DFT results

Q: What does vdW-DF2 give for HfN₂Zr (P6̄m2) (relaxed from P6̄m2)?
A: The density of states N(E) averaged over approximately E_F ± 0.2 eV is 0.269 states/eV per atom.

Task: estimate the DFT-PBEsol result for wolframite-type MgO₄W (-1.5% uniaxial strain parallel to [010]) (remark: doubtful).
Answer: reciprocal of the direction-averaged inverse hole effective mass 3.052 m_0

Task: estimate the DFT-r2SCAN result for TeZn (F4̄3m).
Answer: average electron effective mass 0.11 m_0
As measured, it has an electron mass of 0.13 m_e.

Task: estimate the DFT-PBEsol result for PbSe₃Sn (P4/mbm).
Answer: density of states N(E) averaged over approximately E_F ± 0.2 eV 0.312 states/eV per atom

Task: estimate the PET-OMAD-S (machine-learned potential) result for Cu₈Mg (I4/mmm).
Answer: wavenumber of the lowest-lying optical phonon at the Brillouin zone centre (negative if imaginary) 124.5 cm⁻¹

Task: estimate the PET-OMat-S (machine-learned potential) result for Zr2BP (Cmcm).
Answer: formation energy from the elements -0.93 eV atom⁻¹

Q: What does PET-MAD-S 1.6 (machine-learned potential) give for C₅Ti₂WZr₂ (R3m) (25% unlike-species pairs, R3m ordering)?
A: The total energy minus that of the R3̄m configuration in which 0% of pairs are unlike is 4.107 meV per atom.

Task: estimate the DFT-r2SCAN result for Pd8Te (I4/mmm) (+1.5% uniaxial strain along [110]).
Answer: density of states N(E) averaged over approximately E_F ± 0.2 eV 0.997 states/eV per atom, E_strain 0.179 meV per atom and applied uniaxial stress (σ > 0 for tension) 0.351 GPa

Task: estimate the DFT-r2SCAN result for BeZn2Se2Te (P3m1).
Answer: volume per atom 22.7 A^3/atom

Task: estimate the DFT-r2SCAN result for Be₂Mg₃Se₂Te₃ (R3m) (ε_biax = +2% in the (0001) plane, all other strains zero).
Answer: average electron effective mass 0.25 m_0

Q: What does HISS give for Bi₂In₂La₂O (I4/mmm)?
A: The calculated bandgap energy is 0.00 eV.

Q: What does PET-OMat-S (machine-learned potential) give for Co₂In₂Pd₃ (C2/m) ((100) biaxial strain, ε = +3%)?
A: The volume per atom is 15.9 A^3/atom.

Task: estimate the DFT-PBEsol result for LaLuO₃ (P3m1).
Answer: average electron effective mass 1.07 m_0

Q: What does DFT-HSE06 give for AlCaIrTi (P4/nmm) ((110) biaxial strain, ε = -0.5%) (remark: doubtful: the average over energy may be far from the value at the Fermi level itself, and can even change the other way)?
A: The density of states N(E) averaged over approximately E_F ± 0.2 eV is 0.077 states/eV per atom.

Task: estimate the DFT-HSE06 result for GdFeGe2 (Cmcm) (remark: doubtful: it relaxed to a cell whose proportions differ from the given one's by over 8%).
Answer: volume per atom 19.5 A^3/atom

Q: What does r2SCAN+rVV10 give for PtS₁₀Ti₄ (C2/m) ((001) biaxial strain, ε = +1%)?
A: The E_strain is 1.645 meV per atom and the mean biaxial stress (tension positive) is 1.558 GPa.